Computed values

SnSi₃O₈ [#160] by rigid-ion Morse (force field) → volume 19.6 Å³/atom
iridium triantimonide [#204] by revTPSS → volume 24.9 Å³/atom; vs experimental value: volume 24.76 Å³/atom (diffraction)
Li4SiCO6 [C2] by WC (remark: doubtful: it relaxed to a cell whose proportions differ from the given one's by over 8%) → volume 9.9 Å³/atom
calcite-type indium borate, biaxial ε_∥ = -1.5%, (101̄0) plane by PET-OMAD-S (machine-learned potential) → volume 10.3 Å³/atom; vs experimental value: unstrained InBO3 (R-3c): volume 10.36 Å³/atom (296 K, diffraction)
Ga₅CoLu [#123], uniaxial [001] strain of -2% by DFT-PBE → volume 16.8 Å³/atom
CoCrAs [#129], biaxial ε_∥ = +3%, (001) plane by PET-OMat-S (machine-learned potential) → volume 13.7 Å³/atom
SnZrCo₆Ge₅ [#187] by PET-OMat-S (machine-learned potential) → volume 13.8 Å³/atom
PbHgOs₄ [#187] by MACE-MPA-0 (machine-learned potential) → volume 16.7 Å³/atom
Ru₃TiO₈ [#12] by DFT-r2SCAN → volume 10.5 Å³/atom
InGa3AlSb5 [Imm2], -2.4% biaxial strain in the (001) plane by DFT-PBE → volume 30.5 Å³/atom
GaAl₅As₆ [#157] by DFT-r2SCAN → volume 22.9 Å³/atom
TaNb₂TiC₄ [#10], uniaxial [010] strain of +3.6% by r2SCAN+rVV10 → volume 11.1 Å³/atom
Mo₃SnSe₂Te₆ [#8] by rev-vdW-DF2 → volume 25.9 Å³/atom
cesium aluminate [#227] by DFT-PBE → volume 17.3 Å³/atom; vs experimental value: volume 16.60 Å³/atom (diffraction)
Al₂Tl₂SSe₃ [#156] by PET-OMAD-S+D3(BJ) (machine-learned potential) → volume 24.7 Å³/atom
AlIn3O6 [R3], -2.4% biaxial strain in the (11-20) plane by SevenNet-l3i5 (machine-learned potential) → volume 11.6 Å³/atom